1. orthorhombic Hf2ZrV intermetallic (space group #44), under biaxial strain of +1% in the (001) plane: PET-OMat-S (machine-learned potential) mean atomic volume 20.7 Å³/atom
2. cubic WRu2 intermetallic (space group #227), at the lattice parameters of TaRu2: GGA-PBE mean nearest-neighbor separation 2.693 Å, average distance from the W site to its 16 nearest neighbors 3.019 Å
3. tetragonal lanthanum gallium telluride LaGa3Te4 (space group #97): GGA-PBE electronic density of states near the Fermi level (within about 0.2 eV) 0.339 states/eV per atom
4. arsenic selenide, freestanding sheet, uniaxially strained by +0.8% along a shortest lattice vector: DFT-LDA conduction band minimum below the vacuum level 4.04 eV
5. alpha-calcium pentafluoroaluminate: GLLB-SC electron effective mass 0.64 m0
6. rhombohedral MgZn4S4Se (space group #160), under biaxial strain of -1.2% in the (0001) plane: GGA-PBEsol mean atomic volume 20.2 Å³/atom
7. cubic rubidium manganese trifluoride: LDA+U Voigt–Reuss–Hill shear modulus 33.50 GPa, VRH-averaged elastic modulus E 87.60 GPa, highest spin magnetic moment among all atomic sites 4.600 μB, Voigt-Reuss-Hill Poisson ratio ν_VRH 0.307, longitudinal sound velocity vl (polycrystalline) 5.132 km s⁻¹, transverse elastic wave velocity in the polycrystal 2.706 km s⁻¹ [experiment: shear modulus 34.1 GPa (cubic perovskite, 295 K, Hill average of single-crystal elastic constants, ultrasonic pulse), Poisson's ratio 0.284 (perovskite, 300 K, Hill average of measured single-crystal constants, ultrasonic pulse), longitudinal speed of sound 5.109 km/s (perovskite (cubic), 295 K, Hill average from single-crystal constants, ultrasonic pulse), transverse speed of sound 2.81 km/s (perovskite structure, polycrystal)]
8. antifluorite lithium selenide (space group #225), under biaxial strain of +1.5% in the (110) plane: GGA-PBE mean atomic volume 18.5 Å³/atom [experiment: unstrained Li2Se (Fm-3m): volume 18.05 Å³/atom (diffraction)]
9. orthorhombic Pd8Ge3Si (space group #25): MACE-MPA-0 (machine-learned potential) ΔEf -0.45 eV/atom
10. Pb5STe4 (space group I4/mmm): HSE06 hybrid DFT computed band gap Eg 0.89 eV
11. orthorhombic tantalum titanium vanadium carbide Ta2TiVC4 (space group #47): PET-OMat-S (machine-learned potential) ΔEf -0.67 eV/atom
12. monoclinic nickel(II) tungstate, under uniaxial strain of -3.6% in the [001] direction: HSE06 hybrid DFT total magnetic moment per atom 0.33 μB per atom
13. cubic perovskite BiAlO3 (space group #221), pressure: 2.5 GPa: PET-OMAD-S (machine-learned potential) mean atomic volume 10.4 Å³/atom
14. zinc-blende gallium antimonide: DFT-LDA (remark: doubtful: the gap is so narrow that the bands may be crossed or inverted) computed minimum direct band gap 0.081 eV [experiment: band gap 0.7 eV (sphalerite)]
15. monoclinic lanthanum yttrium oxide LaY5O9 (space group #8), +1.6% biaxial strain parallel to (001), zero out-of-plane strain: r2SCAN meta-GGA computed band gap Eg 4.38 eV
16. trigonal WNb3S7Se (space group #156), pressure: 1.5 GPa: WC (remark: doubtful) electronic density of states near the Fermi level (within about 0.4 eV) 0.534 states/eV per atom
17. tetragonal potassium lithium selenide KLiSe (space group #129), under uniaxial strain of +0.8% in the [100] direction: PBE+D4 lowest optical phonon frequency at Γ (imaginary shown as negative) 91.20 1/cm, average high-frequency dielectric constant 4.049, mean long-wavelength refractive index 2.012
18. benitoite-type barium zirconium silicate, at the lattice parameters of BaTiSi3O9: HSEsol computed minimum direct band gap 6.721 eV
19. tetragonal CaSrZrSnO6 (space group #123): rigid-ion Morse (force field) (remark: without LO-TO splitting) maximum zone-center phonon frequency (no LO-TO splitting) 953 1/cm
20. Pb3Ti2SnO9 (space group Pm): WC (remark: doubtful: it includes the strain energy of another functional's geometry) ΔEf -2.05 eV/atom
21. trigonal SnGe5Si2 (space group #156), P3m1 chemical order, 10% hetero-pairs: SCAN mean atomic volume 23.5 Å³/atom
22. trigonal strontium hafnium bromide SrHfBr2 (space group #164), at the lattice parameters of SrHfI2: GGA-PBEsol mean nearest-neighbor separation 3.013 Å, average distance from the Br site to its 3 nearest neighbors 2.821 Å
23. hexagonal potassium manganese selenide K6MnSe4 (space group #186), alternating spin-up and spin-down (0001) planes: GGA-PBEsol mean atomic volume 31.9 Å³/atom [experiment: K6MnSe4 (P63mc): volume 32.69 Å³/atom (diffraction)]
24. hexagonal TiTa intermetallic (space group #187): SCAN (remark: doubtful: it includes the strain energy of another functional's geometry) ΔEf 0.16 eV/atom